{"formula": "Bi2FeSrO6", "sg": "R3, no. 146", "case": "+3% uniaxial strain along [0001]", "xc": "PBEsol", "volume [Å³ per atom]": 14.7}
{"formula": "Ir5WV4", "sg": "P4/mmm, no. 123", "xc": "MACE-MPA-0 (machine-learned potential)", "min. optical phonon freq. at Γ (imag. as negative) [cm^-1]": 41.79}
{"formula": "RuIr3Te8", "sg": "R-3, no. 148", "xc": "PBEsol", "density of states within about 0.4 eV of the Fermi energy [states/eV per atom]": 0.611}
{"formula": "tungsten hexachloride", "sg": "R-3, no. 148", "xc": "HSE06+D3", "volume [Å³ per atom]": 28.3, "experiment": "volume 25.50 Å³/atom (diffraction)"}